## BInLa3 in Pm-3m, No. 221, keeping the La3InC lattice
PET-OMat-S (machine-learned potential) results
bulk modulus: 52 GPa

## δ-NNb
DFT (PBE) results
bulk modulus: 309 GPa
measured: bulk modulus = 292 GPa (single crystal, from measured single-crystal elastic constants)

## wurtzite MgO in P63mc
DFT-LDA results
bulk modulus: 121 GPa
measured: MgO (Fm-3m): bulk modulus = 162.2 GPa (298 K, isothermal)

## Co in Fm-3m
r2SCAN meta-GGA results
bulk modulus: 210 GPa
measured: bulk modulus = 182 GPa (300 K)

## In4B2P3Sb3 in P3m1
PET-OMAD-S (machine-learned potential) results
bulk modulus: 65 GPa

## B2CMn2Tm in I4/mmm, No. 139
SevenNet-l3i5 (machine-learned potential) results
remark: doubtful: it relaxed to a cell whose proportions differ from the given one's by over 8%
bulk modulus: 173 GPa

## F5Ge2O in C2/m, No. 12
DFT (PBE) results
bulk modulus: 65 GPa

## B2 AlCo
DFT (PBE) results
bulk modulus: 180 GPa
measured: bulk modulus = 162 GPa